UPtGa5 (P4/mmm): calculated and measured properties

### Lattice constant c
| source | value | notes |
|---|---|---|
| DFT-PBEsol | 6.722 Å | calculated |
| lab | 6.813 Å | HoGa5Co type |

### Lattice constant a
| source | value | notes |
|---|---|---|
| DFT-PBEsol | 4.294 Å | calculated |
| lab | 4.341 Å | HoGa5Co type |

### Band gap
| source | value | notes |
|---|---|---|
| DFT-r2SCAN | 0.00 eV | calculated |
| MS0 | 0.00 eV | calculated |
| HSEsol | 0.00 eV | calculated |
| DFT (LDA) | 0.00 eV | calculated |
| WC | 0.00 eV | calculated |
| lab | 0 eV | a metal, no gap |